* Hf1 Nb1 O8 Zr2 (space group I4/mmm, #139): MACE-MPA-0 (machine-learned potential) V/N 11.1 Å³ per atom
* 6R-tantalum(IV) selenide, +0.5% [11-20] uniaxial strain: HSE06+D3(BJ) density of states N(E) averaged over approximately EF ± 0.2 eV 0.437 states/eV per atom, total energy per atom referenced to zero strain 0.248 meV atom⁻¹, uniaxial stress σ (positive in tension) 0.833 GPa
* ferrous oxide (space group I4/mmm, #139), in the unit cell of FeN: LDA+U calculated Eg 0.00 eV
* In1 S1 Se1 (space group C2/m, #12): vdW-DF2 V/N 26.7 Å³ per atom
* Mo2 Re1 S8 W1, sheet, +2% uniaxial strain along the shortest lattice vector, other dimensions fixed: PET-MAD-S 1.6 (machine-learned potential) total energy per atom referenced to zero strain 4.702 meV atom⁻¹, uniaxial stress (tension positive) 2.465 N/m
* C18H10Cl2O2S2 (space group P-1), at 8 GPa: r2SCAN+D3(BJ) V/N 8.6 Å³ per atom; vs observed: C18H10Cl2O2S2 (P-1) at ambient pressure: volume 11.20 Å³/atom (130 K, diffraction)
* C7 Hf1 Nb3 Ta3 (space group R3m, #160), at a pressure of 7.5 GPa: GGA-PBEsol density of states N(E) averaged over approximately EF ± 0.4 eV 0.306 states/eV per atom
* B2 Ge1 Hf4 Zn1 (space group P-6m2, #187), in the unit cell of Hf4C2GeZn: mBEEF calculated Eg 0.00 eV
* Ba3 Se4 Zn1 (space group R-3c, #167), +0.8% [0001] uniaxial strain: GGA-PBEsol onset of the high-absorption region (α ≥ 10/μm) 2.857 eV, reflectance R at λ = 589 nm 23.90 %, n(589 nm) 2.912, optical constant k at λ = 589 nm 0.058, n(193 nm) 1.553, optical constant k at λ = 193 nm 2.142
* TaNb3P8 (space group P1), +2.4% biaxial strain in the (001) plane: PET-OMAD-S+D3(BJ) (machine-learned potential) total energy per atom referenced to zero strain 14.97 meV atom⁻¹, average in-plane stress (tensile positive) 6.567 GPa
* FeCoCd (space group P3m1): PET-OMat-S (machine-learned potential) wavenumber of the lowest-lying optical phonon at the Brillouin zone centre (negative if imaginary) 77.74 cm⁻¹
* Co6 Se1 Sn1 Te1 (space group I4mm, #107), ferromagnetic: HSE06 density of states N(E) averaged over approximately EF ± 0.4 eV 0.185 states/eV per atom, spin polarization ratio near the Fermi energy 5.18 %, maximum spin magnetic moment on a single atom 1.872 Bohr magnetons